formula	space group	theory	result	experimental value
Pd7Pt2In3	Fmmm, #69	r²SCAN	electrons per atom (filled shells, In 5p) 1.9; band centre from the Fermi level (filled shells, In 5p) -3.79 eV	-
monazite cerium(III) phosphate	-	r2SCAN+U	volume 13 Å³ per atom	volume 12.37 Å³/atom (diffraction)